Simulation summary

| Formula | Symmetry | Case | lab value | Method | Result |
|---|---|---|---|---|---|
| hexagonal Na3Sb | - | using the r2SCAN-rVV10 relaxed structure | band gap 1.1 eV (α) | HISS | calculated band-gap energy 1.3 eV |
| Bi2O2Se | I4/mmm | - | a = 3.88, c = 12.16 Å (tetragonal layered) | r2SCAN | a-axis lattice constant 3.895 angstrom; c-axis lattice parameter 12.293 angstrom |